Simulation summary

4H-ZnS in P6_3mc, No. 186 (+0.8% (0001) biaxial strain) was studied in DFT-PBE, where its elastic strain energy equals 1.089 meV atom⁻¹ and its half-trace of the in-plane stress tensor (compression negative) equals 1.082 GPa. Within SevenNet-l3i5 (machine-learned potential), Pt8GeSi7 in Pm, No. 6 (-2% strain applied along the [001] axis) is found to have an atomic volume of 16 Å³ per atom. CdSnS2 in P4mm was studied in DFT-HSE06, where its computed band gap E_g equals 0.0 eV. Within DFT-PBE, Hf3ZrS8 in P2/m, No. 10 (in the Hf3TiS8 lattice) is found to have a reciprocal of the direction-averaged inverse hole effective mass of 0.567 m_e. InScF6 in P-3m1, No. 164 was studied in PET-MAD-S 1.6 (machine-learned potential), where its atomic volume equals 12 Å³ per atom. Ba2SrTi3O9 in P4/mmm, No. 123 was studied in DFT-PBE, where its atomic volume equals 13 Å³ per atom. 4H-SiC in P63mc (-1.2% biaxial strain in the (0001) plane) was studied in GFN1-xTB (tight binding), where its atomic volume equals 11 Å³ per atom. In the lab, unstrained SiC (R3m) shows a volume of 10.33 Å³/atom (diffraction). wurtzite BeO was studied in DFT-HSE06, where its computed band gap E_g equals 9.5 eV. In the lab, BeO (P63mc) shows a band gap of 10.6 eV (wurtzite). Within DFT-HSE06, an isolated sheet of WMoSeTe3 (remark: doubtful) is found to have a CBM depth below vacuum of 3.5 eV. Within HSE06@PBE, B4 MgO (-0.8% strain applied along the [11-20] axis) is found to have a computed band gap E_g of 5.1 eV. Measurements on unstrained MgO (Fm-3m) find a band gap of 7.67 eV (ground-state structure, not zinc-blende). Hg2Zn2S3Te in P3m1, No. 156 was studied in PET-OMat-S (machine-learned potential), where its wavenumber of the lowest-lying optical phonon at the Brillouin zone centre (negative if imaginary) equals 13.56 cm-1. Within DFT (LDA), Zn2GaSi in Fm-3m, No. 225 (at 12 GPa) (remark: doubtful) is found to have a density of states within about 0.2 eV of the Fermi energy of 0.404 states/eV per atom and a mean Fermi velocity ⟨v_F⟩ of 11.46 10⁵ m/s.